Calculated properties

Calculations on Al12P9Sb2As [Cm, No. 8] with HSE06@PBE yield a theoretical electronic band gap of 1.2 eV.
With HSE06@PBE, we obtain for a (001) film of MgO (about 8 Å thick, with Zn for the outermost Mg) a theoretical electronic band gap of 3.1 eV.
With vdW-DF-cx, we obtain for In4TeSeS2 [Cm] a theoretical electronic band gap of 0.5 eV.
With r2SCAN+D3(BJ), we obtain for TiCl4 [C2/c] a theoretical electronic band gap of 2.6 eV.
With PBE0@PBE, we obtain for the Mg2CdZnO4 (11-20) surface [P3m1, No. 156] (thickness t = 8.2 Å) a theoretical electronic band gap of 3.9 eV.
Measurements on Ta2O5 (phase not stated) find a band gap of 4.0 eV (n-type). Calculations on Ta2O5 [Pmmn] with HSE06@PBE yield a theoretical electronic band gap of 4.1 eV.
Experiment gives ZnS (F-43m) a band gap of 3.6 eV (sphalerite). Calculations on zinc-blende ZnS [F-43m] with HSE yield a theoretical electronic band gap of 3.5 eV.
Calculations on InSiGeNbO8 [I-4m2, No. 119] with GGA-PBE yield a theoretical electronic band gap of 2.9 eV.
Calculations on AgAl [P-6m2] with revPBE+D3(BJ) yield a theoretical electronic band gap of 0.0 eV.
Calculations on the ordered Zr0.5Hf0.5O2 (001) surface [P2/c, No. 13] (thickness t = 5.3 Å) with GGA-PBEsol yield a theoretical electronic band gap of 3.8 eV.
Calculations on Mo3ReS8 [Cm, No. 8] with PBE+D3(BJ) yield a theoretical electronic band gap of 0.0 eV.
Calculations on AlIn3B2P2As4 [C2] with PBE+D3(BJ) (remark: doubtful: the gap is so narrow that the bands may be crossed or inverted) yield a theoretical electronic band gap of 0.1 eV.
With GGA-PBE, we obtain for SnOS [P213] a theoretical electronic band gap of 0.3 eV.
With HSE03, we obtain for a sheet of MoAsF [R3m, No. 160] (N = 3 layers) a theoretical electronic band gap of 0.8 eV.
With r2SCANh, we obtain for a sheet of B2PN a theoretical electronic band gap of 2.6 eV.
Calculations on the (11-20) surface of HgZnS2 [P3m1] (7.9 Å film) with HSE06@PBE yield a theoretical electronic band gap of 2.5 eV.
Calculations on the Y2Sc3N5 (010) surface [Immm, No. 71] (thickness t = 9.3 Å) with GGA-PBE (remark: doubtful: the gap is so narrow that the bands may be crossed or inverted) yield a theoretical electronic band gap of 0.1 eV.
With TPSS, we obtain for Y3BiO4S2 [Amm2] a theoretical electronic band gap of 2.4 eV.
Calculations on Sc2AlInN4 [Cm, No. 8] with DFT-LDA yield a theoretical electronic band gap of 1.2 eV.
In experiments on MgTa2O6 (P42/mnm), the optical gap is 4.28 eV (at an unstated temperature, from the absorption edge in transmission, on a single crystal). Calculations on the trirutile-type MgTa2O6 (001) surface (thickness t = 13.9 Å) with HSE06@PBE yield a theoretical electronic band gap of 4.7 eV.
Calculations on ordered AlSe0.5S0.5 [R3m, No. 160] with PBEsol+D3 yield a theoretical electronic band gap of 1.1 eV.
Calculations on the TiNiSi2 (100) surface [Pmn2_1, No. 31] (thickness t = 3.8 Å) with vdW-DF2 yield a theoretical electronic band gap of 0.0 eV.
In the lab, bulk ZrSiO4 (body-centred tetragonal, I41/amd) shows a band gap of 6.5 eV (approximate experimental value). Calculations on the (110) surface of ZrSiO4 [I41/amd] (9.3 Å film) with GGA-PBE yield a theoretical electronic band gap of 4.4 eV.
Calculations on ordered Sn0.5Ge0.5S2 [P2/m, No. 10] with HSE06@PBE yield a theoretical electronic band gap of 1.6 eV.
Calculations on GaAl2B5N8 [Pm, No. 6] with DFT-LDA yield a theoretical electronic band gap of 4.0 eV.
Calculations on the (001) surface of MoFe2B4 [Immm] (6.3 Å film) with WC yield a theoretical electronic band gap of 0.0 eV.
With HSE06@PBE, we obtain for the ordered Ga0.5Al0.5N (11-20) surface [R3m, No. 160] (thickness t = 9.5 Å) a theoretical electronic band gap of 3.2 eV.
With PBEsol+SOC, we obtain for the (11-20) surface of ScNb [P-6m2] (9.2 Å film) a theoretical electronic band gap of 0.0 eV.
Calculations on HfTi2SnO8 [P3m1] with HSE yield a theoretical electronic band gap of 5.4 eV.
Calculations on a sheet of BiAsSe2Te [R3m, No. 160] (1L nanosheet) with PBE+D3(BJ) yield a theoretical electronic band gap of 1.0 eV.
With PBEsol+D3(BJ), we obtain for In4Sb4SeSTe10 [P1, No. 1] (remark: doubtful: the gap is so narrow that the bands may be crossed or inverted) a theoretical electronic band gap of 0.1 eV.
When Mg0.25Zn0.75O (alloy, P63mc) is measured, the band gap is 3.83 eV (film, optical absorption). With HSE06@PBE, we obtain for ordered Mg0.25Zn0.75O [Cm, No. 8] a theoretical electronic band gap of 3.1 eV.